Calculated properties

HSE06 gives Mg2Zn4Se5Te (space group Cm) ((100)-plane biaxial strain: +2%) a volume of 26 Å³ per atom.
r2SCAN predicts that Ga8PAs4Sb3 (space group R3m) has an energy of formation of -0.3 eV per atom.
revTPSS predicts that Mn5Si3 (space group P63/mcm) (+1% biaxial strain in the (0001) plane, other dimensions held) (remark: doubtful: the average over energy may be far from the value at the Fermi level itself, and can even change the other way) has a density of states within about 0.4 eV of the Fermi level of 1.084 states/eV per atom.
optB88-vdW gives RbKHgTe (space group F-43m) an energy of formation of -0.9 eV per atom.
In experiments on C13H16Ru (P-1), the volume is 8.54 Å³/atom (100 K, diffraction). rVV10 predicts that C13H16Ru (space group P-1) has a volume of 8 Å³ per atom.
PBEsol gives VInO3 (space group P63/mmc) (on the lattice of VGaO3) a reflectance at 589 nm of 13.24 %, a refractive index at 589 nm of 2.132, an extinction coefficient at 589 nm of 0.142, a refractive index at 193 nm of 2.174 and an extinction coefficient at 193 nm of 0.926.
rVV10 predicts that C2HgN2Se2 (space group P2_1/c) has a calculated band gap of 1.9 eV.
r2SCAN+rVV10 gives MoPt2Se6 (space group C2/m) a density of states within about 0.2 eV of the Fermi level of 0.228 states/eV per atom, a spin polarisation near the Fermi level of 73.52 % and a largest spin moment on one atom of 1.777 μB.
LDA predicts that NpCo2 (space group Fd-3m) has a density of states within about 0.2 eV of the Fermi level of 2.307 states/eV per atom.
HSE06+D3 gives C6H17SbN2O5 (space group P-1) a volume of 9 Å³ per atom.
PBEsol gives Y2AuCd (space group Fm-3m) a volume of 24 Å³ per atom.
PBEsol+DMFT gives WIrNi2Ge2 (space group P4mm) a calculated band gap of 0.0 eV.
LDA predicts that K4CdAs2 (space group R-3m) has a mean electron mass of 0.23 electron masses.
PBEsol gives ZrTi3O8 (space group Pm) (-2.4% uniaxial deformation along [010]) a mean electron mass of 3.80 electron masses.
PBEsol gives IrNi3Cu4 (space group Cmm2) a net moment of 0.1 μB per atom.
HSE06 predicts that Ge2CdBi2 (space group I4/mmm) has a volume of 25 Å³ per atom.
rev-vdW-DF2 gives SnGeSe2 (space group Pm) (remark: doubtful) a mean electron mass of 0.24 electron masses.
HSE06+D3(BJ) predicts that C6Al2Cl10N2S4 (space group P-1) (at a pressure of 1.5 GPa) (remark: doubtful) has a mean electron mass of 1.98 electron masses.
PET-OMat-S (machine-learned potential) gives RuIrNi2Al4 (space group Pmm2) ((001)-plane biaxial strain: +1.5%) a volume of 13 Å³ per atom.
PBEsol predicts that CrV2CN2 (space group Fmmm) (+1% (001) biaxial strain, out-of-plane dimension fixed) has a mean distance to the nearest neighbour of 1.988 Å, a shortest distance from V to its first shell of neighbours of 1.921 Å and a longest distance from V to its first shell of neighbours of 2.197 Å.
PET-OMAD-S (machine-learned potential) predicts that Sc3Ga2Al3As8 (space group Cmm2) (remark: without LO-TO splitting) has a top optical phonon of 361 cm⁻¹.
PBEsol+D3 predicts that C10H4Bi2S2 (space group P2_1/c) has a density of states within about 0.4 eV of the Fermi level of 0.102 states/eV per atom.
r2SCAN gives Ta4ReWMnCu (space group Pmm2) a volume of 16 Å³ per atom.
MACE-MPA-0 (machine-learned potential) gives TiVNbN3 (space group P3m1) a lowest optical phonon at the zone centre (negative if imaginary) of 121.1 cm⁻¹.